Simulation summary

compound; symmetry; case; method; remark; result; lab value
perovskite ScNdO3; -; -; HSE06; of the electrons alone, at long wavelengths; "index of refraction 2.06; double refraction 0.0489"; ScNdO3 (Pnma): refractive index = 2.15 (film, ellipsometry at 400 nm)
K2SO4; Pnma; -; r2SCANh; the highest of several in any direction; LO(Γ) frequency 1212 cm-1; -
cubanite (CuFe2S3); Pnma; -; PBEsol; it relaxed far from the starting structure; bulk elastic modulus 65 GPa; bulk modulus = 55.3 GPa (cubanite, single crystal, isothermal, pressure derivative assumed 4, static compression)
CsTbCdSe3 (cesium terbium cadmium selenide); Cmcm; -; r2SCAN+rVV10; 4f levels left out; calculated E_gap 2.6 eV; band gap = 2.67 eV (single crystal, (010) face)
HfAu2; I4/mmm; -; MACE-MPA-0 (a learned potential that was trained on PBE), at its own relaxed structure and not DFT's; -; volume 19 A^3/atom; -
trirutile Ta2NiO6; -; -; PBEsol; -; spin moment at the Ni site 1.51 Bohr magnetons; ordered moment = 1.6 μB (for Ni, 1.5 K, neutron powder diffraction)
Tl2O (thallium oxide); R-3m; -; r2SCAN0; -; calculated minimum vertical gap between the valence and conduction bands 2.01 eV; -
orthopyroxene MnGeO3; -; -; LAK; -; spin moment at the Mn site 4.20 Bohr magnetons; ordered moment = 4.37 μB (orthorhombic, for Mn, 1.1 K, Mn I site)
NaCl-type SrSe; -; -; PBE; -; calculated E_gap 2.2 eV; band gap = 3.81 eV (NaCl type, single crystal, 2 K, indirect, X conduction band to Gamma valence band)
Pb4FeSb6S14; P21/c; on the r2SCAN+rVV10 structure; PBEsol+U; on the structure from r²SCAN+rVV10, of the electrons alone, at long wavelengths; "index of refraction 3.58; double refraction 0.446"; -
mullite-type Fe4Bi2O9; -; -; PBEsol; -; "spin moment at the Fe site 3.38 Bohr magnetons; spin moment at the O site 0.32 Bohr magnetons"; ordered moment = 3.73 μB (single crystal, for Fe, 15 K, single-crystal neutron diffraction)
NaCl (sodium chloride); -; -; HSEsol; -; bulk elastic modulus 27 GPa; bulk modulus = 24 GPa (rock salt)